Ba2MgB2O6 (R-3m): calculated and measured properties

### Lattice constant c
| source | value | notes |
|---|---|---|
| r2SCAN | 16.57 Å | calculated |
| PBEsol | 16.34 Å | calculated |
| lab | 16.52 Å | diffraction |

### Volume
| source | value | notes |
|---|---|---|
| MACE-MPA-0 (machine-learned potential) | 13.08 Å³/atom | calculated |
| r2SCAN | 12.45 Å³/atom | calculated |
| PBEsol | 12.19 Å³/atom | calculated |
| WC | 12.31 Å³/atom | calculated |
| AM05 | 12.35 Å³/atom | calculated |
| vdW-DF-cx | 12.38 Å³/atom | calculated |
| PBE | 12.84 Å³/atom | calculated |
| r²SCAN+rVV10 | 12.26 Å³/atom | calculated |
| LDA | 11.85 Å³/atom | calculated |
| HSE06 | 12.49 Å³/atom | calculated |
| PET-OMAD-S (machine-learned potential) | 12.28 Å³/atom | calculated |
| SOGGA | 12.09 Å³/atom | calculated |
| r²SCAN0 | 12.28 Å³/atom | calculated |
| SevenNet-l3i5+D3(BJ) (machine-learned potential) | 12.6 Å³/atom | calculated |
| lab | 12.38 Å³/atom | diffraction |

### Lattice constant a
| source | value | notes |
|---|---|---|
| PBEsol | 5.331 Å | calculated |
| r2SCAN | 5.352 Å | calculated |
| lab | 5.343 Å | X-ray diffraction |